crystal & space group & system & method & remark & result & measured \\
\hline
tetragonal MoW$_2$ & I4/mmm & - & PBEsol & - & ρλ figure of merit for basal-plane transport 7.481 10⁻¹⁶ Ω m²; out-of-plane (c-axis) ρλ product 7.328 10⁻¹⁶ Ω m² & - \\
rhombohedral GaP & R$\bar{3}$m & - & PET-OMAD-S (machine-learned potential) & - & polycrystalline shear modulus in the Voigt-Reuss-Hill approximation 42.55 GPa; Hill-averaged Young's modulus 106.8 GPa; E − E$_{ZB}$ 121.2 meV per atom; Poisson's ratio (Voigt–Reuss–Hill average) 0.255; Vickers hardness (empirical model) 6.426 GPa; v$_L$ (polycrystal) 5.579 km s⁻¹ & GaP (F-43m): shear modulus = 56.5 GPa, Young's modulus = 140 GPa, Poisson's ratio = 0.244 (isotropic average of measured elastic constants), Knoop hardness = 9.45 GPa (25 g load, varies by ±1550 MPa with indenter orientation), longitudinal speed of sound = 6.32 km/s (298 K) \\
Hf3TiSSe7 & - & sheet, +1% biaxial strain in its plane & PBEsol & - & elastic strain energy 1.975 meV per atom; average in-plane stress (tensile positive) 0.833 N/m & - \\
AlN & Fm-3m & +1.6% biaxial strain in the (111) plane, other dimensions held & r2SCAN & without LO-TO splitting & ω$_{max}$(Γ) 437 cm^-1 & AlN (F-43m): highest zone-centre phonon = 646 cm⁻¹ (film, infrared spectroscopic ellipsometry) \\
trigonal ordered Sn$_{0.25}$Si$_{0.75}$ & P3m1 & - & PET-MAD-S 1.6 (machine-learned potential) & without LO-TO splitting & ω$_{max}$(Γ) 484 cm^-1 & - \\
monoclinic As$_3$Cd$_2$Cl$_3$Si$_2$ & Cm & - & revPBE & doubtful: it includes the strain energy of another functional's geometry & formation enthalpy -0.38 eV atom⁻¹ & - \\
TlMnZr2F11 & C2/m & - & PBE+U & - & formation enthalpy -3.61 eV atom⁻¹ & - \\
orthorhombic ordered TiMo$_{0.5}$W$_{0.5}$Si$_4$ & C222 & - & WC & doubtful: it includes the strain energy of another functional's geometry & formation enthalpy -0.53 eV atom⁻¹ & - \\